Simulation summary

Crystal; Space group; System; measured; Method; Remark; Result
Ga3AlP2Sb2; Pmm2; -; -; r2SCAN+D3(BJ); -; hole mass (harmonic mean over directions) 0.164 m_e
SnPt2S6; P-31m; +2% biaxial strain in the (0001) plane, other dimensions held; -; PBE+D3(BJ); -; "hole mass (harmonic mean over directions) 0.825 m_e; energy relative to the unstrained cell 9.817 meV/atom; mean in-plane stress, positive in tension 3.846 GPa"
Al4P3As; Pm; -; -; WC; -; hole mass (harmonic mean over directions) 0.391 m_e
In2Ga3AlP6; P3m1; -; -; PBE; -; hole mass (harmonic mean over directions) 0.247 m_e
GeZrO4; Pc; in the HfZrO4 lattice; -; PBE+U; doubtful; hole mass (harmonic mean over directions) 2.364 m_e
baddeleyite TiO2; -; biaxially strained by -0.8% in the (001) plane; unstrained TiO2 (anatase, I41/amd): hole mass = 0.8 m_e; PBEsol; -; "hole mass (harmonic mean over directions) 0.972 m_e; energy relative to the unstrained cell 1.823 meV/atom; mean in-plane stress, positive in tension -3.481 GPa"
W3MoSSe7; P3m1; +2% biaxial strain in the (0001) plane, other dimensions held; -; GFN1-xTB (tight binding); -; "hole mass (harmonic mean over directions) 0.770 m_e; energy relative to the unstrained cell 8.854 meV/atom; mean in-plane stress, positive in tension 3.654 GPa"
In2Al2S3Se; Pm; biaxially strained by -1.5% in the (010) plane; -; PBEsol; -; "hole mass (harmonic mean over directions) 0.471 m_e; energy relative to the unstrained cell 3.424 meV/atom; mean in-plane stress, positive in tension -1.661 GPa"
YAlN2; C2/m; -; -; PBEsol; -; hole mass (harmonic mean over directions) 1.030 m_e
Sc3AlO6; Cm; -; -; PBEsol; -; hole mass (harmonic mean over directions) 2.342 m_e
Si2CO6; C2; ε = +2.4% along [010], all other strain components zero; -; PBE; -; hole mass (harmonic mean over directions) 2.558 m_e
Ba2TiSnO6; Fm-3m; -; -; LDA; doubtful; hole mass (harmonic mean over directions) 1.089 m_e
NaLiSbNbO6; R3; -; -; PBE; -; hole mass (harmonic mean over directions) 5.366 m_e
rock-salt MgS; Fm-3m; -; -; GLLB-SC; -; hole mass (harmonic mean over directions) 0.581 m_e
LaYAl2O6; I-42m; biaxially strained by -0.5% in the (001) plane; -; r2SCAN; doubtful; hole mass (harmonic mean over directions) 1.130 m_e
spinel CdAl2O4; Fd-3m; +0.8% uniaxial strain along [001]; -; LDA; doubtful; hole mass (harmonic mean over directions) 0.719 m_e
Cs5RbI6; P2/m; -; -; PBE; doubtful; hole mass (harmonic mean over directions) 1.053 m_e
SnO; Pmn21; biaxially strained by -2% in the (010) plane; -; r2SCAN+rVV10; doubtful; hole mass (harmonic mean over directions) 0.851 m_e
MgZn2O3; P63mc; biaxially strained by +2% in the (10-10) plane; -; PBE; -; "hole mass (harmonic mean over directions) 0.931 m_e; energy relative to the unstrained cell 5.279 meV/atom; mean in-plane stress, positive in tension 3.561 GPa"
Cs3Bi7Se12; Cm; -; -; PBEsol; -; hole mass (harmonic mean over directions) 0.320 m_e
Mg2CdWO6; Imm2; -; -; LDA+U; doubtful; hole mass (harmonic mean over directions) 1.200 m_e
CsRbPb2Br6; P4/mmm; -; -; PBEsol; -; hole mass (harmonic mean over directions) 0.137 m_e
BaCaTi2O6; Amm2; -; -; mBJ; -; hole mass (harmonic mean over directions) 1.496 m_e
In4Ga2P3As3; Cm; -; -; r2SCAN; -; hole mass (harmonic mean over directions) 0.120 m_e
InGa5N6; Cm; biaxially strained by -1% in the (001) plane; -; PBE; -; "hole mass (harmonic mean over directions) 0.370 m_e; energy relative to the unstrained cell 2.439 meV/atom; mean in-plane stress, positive in tension -3.048 GPa"
half-Heusler LuNiSb; F-43m; -; hole mass = 1.2 m_e (300 K, density-of-states mass); PBEsol; doubtful: the gap is so narrow that the bands may be inverted; hole mass (harmonic mean over directions) 0.232 m_e
ZnCdHgSe3; P3m1; -; -; r2SCAN+SOC; -; hole mass (harmonic mean over directions) 0.097 m_e
ScZnInO4; R3m; -; -; LDA; doubtful; hole mass (harmonic mean over directions) 1.834 m_e
BaSrZr2O6; P4/mmm; +0.8% [100] uniaxial strain; -; PBEsol; doubtful; hole mass (harmonic mean over directions) 1.229 m_e
AlBAsSb; R3m; -; -; PBE+D3(BJ); -; "hole mass (harmonic mean over directions) 0.220 m_e; shear modulus (Hill average) 55.81 GPa; Young's modulus (Hill average) 135.7 GPa; elastic constant C11 160.8 GPa; elastic constant C12 37.23 GPa"
Ga2AlAs3; Imm2; -; -; PBEsol; -; hole mass (harmonic mean over directions) 0.126 m_e
La2Cl3Br3; Pm; +3.6% shear strain between [010] and [001]; -; PBE; doubtful; hole mass (harmonic mean over directions) 1.032 m_e